DFT results

ordered ZnS0.25Se0.75 (P1), Cm order with 42% unlike pairs
functional: DFT-r2SCAN
lattice parameter along the a axis: 3.957 angstrom
unit-cell parameter b: 6.851 angstrom
cell parameter along the c axis: 6.853 angstrom
density ρ: 5.029 g cm⁻³
mean nearest-neighbour distance: 2.392 angstrom

V2Ti5C2N5 (R3m)
functional: DFT-PBE
average DOS within approximately ±0.4 eV of the Fermi level: 0.457 states/eV per atom

cubic zirconium(IV) oxide
functional: DFT-PBE
volume: 11.1 Å³/atom
measured: volume = 10.99 Å³/atom (diffraction)

CdBaSbF (P4/nmm)
functional: DFT-PBE
hole eff. mass (directional harmonic avg.): 0.315 m_0

Sr2VOF6 (Cc)
functional: PBE+U
formation energy per atom: -3.68 eV per atom

SrBiCuS3 (Cmcm)
functional: revPBE
computed band gap: 1.53 eV

ordered Ge0.25Si0.75O2 (Immm)
functional: r2SCAN+D3(BJ)
computed smallest valence-to-conduction band gap at the same k-point: 4.712 eV

Cu2AuAsSe3S (Cm), +3% uniaxial strain along [001], other dimensions held
functional: DFT-PBE
mean nearest-neighbour distance: 2.394 angstrom
distance from sulfur to the closest atom in its first coordination shell: 2.291 angstrom
maximum first-shell bond length around sulfur: 2.523 angstrom

Bi4V5Sb5 (P4/n)
functional: DFT-PBE
lattice parameter along the a axis: 8.595 angstrom
cell parameter along the c axis: 8.268 angstrom

Ge2SbScTe5 (P3m1), +2% uniaxial strain along [1-100]
functional: DFT-HSE06
computed smallest valence-to-conduction band gap at the same k-point: 0.628 eV

ReTaS2Se2 (P-6m2)
functional: PET-OMat-S (machine-learned potential)
remark: doubtful: it includes the strain energy of another functional's geometry
formation energy per atom: -0.51 eV per atom

SnO2 (tin(IV) oxide) (C2/c)
functional: DFT-PBEsol
volume: 16.0 Å³/atom
measured: SnO2 (P42/mnm): volume = 11.92 Å³/atom (diffraction)